NiSi in Fm-3m by RPBE => DOS near E$_{F}$ (about ±0.2 eV) 0.618 states/eV per atom, mean magnitude of the group velocity on the Fermi surface 7.694 10⁵ m/s, energy relative to the P213 phase 455.0 meV per atom
SnGeO$_{4}$ in Cmmm, No. 65, -1% biaxial strain in the (001) plane by CHGNet 0.3.0 (machine-learned potential) (remark: without LO-TO splitting) => highest phonon wavenumber at q = 0 (without LO–TO splitting) 739 cm-1
Sn$_{4}$SSe$_{2}$Te in Pm, No. 6 by r2SCAN+rVV10 => hole conductivity effective mass (directional harmonic mean) 0.251 m0
MoSiC$_{2}$ in P3m1, No. 156, +2.4% biaxial strain in the (0001) plane, other dimensions held by DFT-PBE (remark: without LO-TO splitting) => highest phonon wavenumber at q = 0 (without LO–TO splitting) 710 cm-1
zinc germanium nitride in P-6m2, No. 187, on the lattice of ZnSiN2 by vdW-DF-cx => DOS near E$_{F}$ (about ±0.2 eV) 0.269 states/eV per atom, mean magnitude of the group velocity on the Fermi surface 4.309 10⁵ m/s
hexagonal H$_{2}$CdO$_{2}$, -1.6% biaxial strain in the (0001) plane by PET-OMAD-S+D3(BJ) (machine-learned potential) => lowest zone-centre optic mode frequency (negative when imaginary) 247.8 cm-1
CuCdZn$_{2}$O$_{4}$ in Pm, No. 6 by optB88-vdW => enthalpy of formation -1.4 eV per atom
MnCoSb$_{2}$As$_{2}$ in Pm, No. 6, at 16 GPa by DFT (LDA) => mean atomic volume 16 A^3/atom
MoNiSi in F-43m by DFT-PBE => DOS near E$_{F}$ (about ±0.2 eV) 0.947 states/eV per atom, mean magnitude of the group velocity on the Fermi surface 1.996 10⁵ m/s, spin polarization ratio near the Fermi energy 23.61 %, maximum local spin moment 1.010 μB
CoRuV2Ge2 in Pmn2_1 by DFT (r2SCAN) => enthalpy of formation -0.2 eV per atom
TiTaSnSe6 in P3m1, at 4 GPa by PBE+D3(BJ) => mean atomic volume 21 A^3/atom
InGaAl2AsSb3 in Pm, -2% uniaxial strain along [010] by MACE-MPA-0 (machine-learned potential) => mean atomic volume 29 A^3/atom
Ge$_{5}$Se$_{2}$Te$_{3}$ in R-3m, No. 166, at 1 GPa by DFT (r2SCAN) => unit-cell parameter a 4.104 Å, c-axis length 50.07 Å, density ρ 6.164 g cm⁻³, mean nearest-neighbour distance 2.887 Å, d$_{min}$(Se–first shell) 2.826 Å, longest Se–neighbour distance in the first coordination sphere 2.831 Å
SnSiC$_{2}$ in P6$_{3}$mc, No. 186, -0.75% uniaxial strain along [11-20] by HSE06@PBE => computed smallest valence-to-conduction band gap at the same k-point 3.350 eV
thallium fluoride in Fm-3m, No. 225 by rVV10 => mean atomic volume 22 A^3/atom; vs measured: TlF (Pma2): volume 20.52 Å³/atom (diffraction)
H$_{4}$SnN$_{2}$F$_{2}$ in C2/m, No. 12, +0.75% shear strain between [001] and [010] by DFT (LDA) => m$_{e}$* 0.39 m0
Ir$_{8}$GeSi$_{7}$ in Cm, No. 8 by DFT (r2SCAN) (remark: doubtful: it includes the strain energy of another functional's geometry) => enthalpy of formation -0.7 eV per atom
In$_{8}$P$_{5}$As$_{3}$ in Pm, No. 6 by GFN1-xTB (tight binding) => modulus of rigidity (Hill average) 21.24 GPa, Young's modulus (Voigt–Reuss–Hill average) 57.22 GPa
RuCo$_{2}$NiSi$_{8}$ in Pmmm, No. 47 by MACE-MPA-0 (machine-learned potential) => enthalpy of formation -0.4 eV per atom
nickel phosphorus trisulfide in C2/m, No. 12, -1% biaxial strain in the (001) plane by rev-vdW-DF2 => mean atomic volume 18 A^3/atom
zinc-blende aluminum phosphide in F-43m, No. 216, +2.4% uniaxial strain along [110] by HSE06@PBE => computed smallest valence-to-conduction band gap at the same k-point 3.754 eV; vs measured: unstrained AlP (F-43m): smallest direct gap 3.6 eV (298 K, at zone centre)
SnSiGe2 in Pm, +2% uniaxial strain along [001], other dimensions held by DFT-PBEsol => mean nearest-neighbour distance 2.477 Å, d$_{min}$(Sn–first shell) 2.609 Å, longest Sn–neighbour distance in the first coordination sphere 2.669 Å
Lu$_{2}$MnCrC$_{4}$ in Pmmn, No. 59 by DFT-PBE => magnetization M 0.0 Bohr magnetons per atom
MgCdZn$_{2}$O$_{4}$ in P3m1, No. 156, +1.5% biaxial strain in the (0001) plane by DFT-PBEsol => mean atomic volume 13 A^3/atom
PtCuAl in F-43m, No. 216 by rSCAN => mean atomic volume 16 A^3/atom
Ta6GeSi in Pm-3, +1% biaxial strain in the (001) plane by DFT-PBEsol => mean atomic volume 17 A^3/atom
Mn2FeSb in F-43m by DFT-PBEsol (remark: doubtful) => mean atomic volume 13 A^3/atom
VSSe in P6$_{3}$mc, No. 186, on the lattice of SnSSe by PBE+D3(BJ) => mean nearest-neighbour distance 2.490 Å, average distance from the V site to its 6 nearest neighbors 2.525 Å
HfTiTaN$_{3}$ in P-3m1, No. 164, -1.5% biaxial strain in the (0001) plane by DFT (LDA) => unit-cell parameter a 3.018 Å, c-axis length 15.23 Å, density ρ 12.42 g cm⁻³, mean nearest-neighbour distance 2.141 Å, d$_{min}$(Ta–first shell) 2.157 Å, longest Ta–neighbour distance in the first coordination sphere 2.173 Å
InGa3Sb4 in Amm2 by PET-OMat-S (machine-learned potential) => modulus of rigidity (Hill average) 24.10 GPa, Young's modulus (Voigt–Reuss–Hill average) 60.58 GPa
HfZrTi$_{2}$Si$_{4}$ in Pm, No. 6, +2.4% biaxial strain in the (001) plane by DFT-PBE => mean atomic volume 17 A^3/atom
chromium ditelluride in Pa-3, No. 205, spins alternating (001) planes by revPBE => magnetization M 0.0 Bohr magnetons per atom; vs measured: CrTe2 (P-3m1): saturation moment per atom 0.5667 μB